Calculated properties

With PET-MAD-S 1.6+D3(BJ) (machine-learned potential), we obtain for MgS (space group P42/mnm) a cell volume per atom of 23 Å^3/atom. Experiment gives MgS (Fm-3m) a volume of 17.61 Å³/atom (diffraction).